Simulation summary

Q: What does LAK give for Pb4V2O4(Se2O5)(SeO3)4 in #43?
A: The calculated direct band gap is 2.62 eV.

Task: estimate the BEEF-vdW result for hemimorphite (Zn4Si2O7(OH)2·H2O).
Answer: volume 12.1 Å³ per atom
Experimentally, it has a volume of 11.48 Å³/atom (diffraction).

Q: What does r2SCAN+rVV10 with independent particles and HSE06's gap give for cadmoselite (cadmium selenide) (structure relaxed with r2SCAN+rVV10)?
A: The high-frequency dielectric constant is 6.08.
In the lab, it shows an electronic permittivity of 6.1 (wurtzite, averaged).

Q: What does HISS give for silver tungstate in #34 (r2SCAN-optimized structure)?
A: The calculated direct band gap is 3.62 eV.
When it is measured, the optical gap is 3.22 eV (at an unstated temperature, on a commercial sample).

Q: What does LAK give for Magnéli phase tetratitanium heptoxide?
A: The net magnetic moment μ is 0.18 μ_B/atom.

Task: estimate the r2SCANh result for thulium phosphate in #141.
Answer: bulk modulus K 167 GPa
As measured, it has a bulk modulus of 135 GPa (zircon, high-pressure powder XRD).

Task: estimate the DFT (PBEsol) result for alpha-potassium bifluoride.
Answer: highest vibrational frequency at Γ including longitudinal-transverse optical splitting 1860 cm⁻¹

Task: estimate the evGW0 result for In2Te3 in Imm2 (on the r2SCAN+rVV10 structure).
Answer: calculated band gap 1.23 eV
Measurements on In2Te3 (F-43m) find a band gap of 1.0 eV (298 K).

Q: What does B3LYP give for zinc-blende boron phosphide in #216?
A: The Debye temperature is 1098 K.
Experimentally, BP (F-43m) has a Debye temperature of 985 K.

Q: What does DFT (LDA) give for Mn5Si3O12 in #230?
A: The bulk modulus K is 155 GPa.
Experimentally, it has a bulk modulus of 151.6 GPa (garnet, single crystal, K0' = 6.4, high-pressure X-ray diffraction).

Task: estimate the DFT (LDA) result for B31 nickel monosilicide.
Answer: length of lattice vector a 5.057 Å, lattice parameter b 3.333 Å and c-axis length 5.466 Å
When it is measured, a = 5.18, b = 3.34, c = 5.62 Å (diffraction, on the paper's own axes).

Q: What does DD-RSH-CAM with spin-orbit coupling give for La3CuGeSe7 in P63 (on the r2SCAN+rVV10 structure)?
A: The calculated direct band gap is 2.42 eV.
Experimentally, it has a band gap of 2.0 eV (hexagonal, approximate value).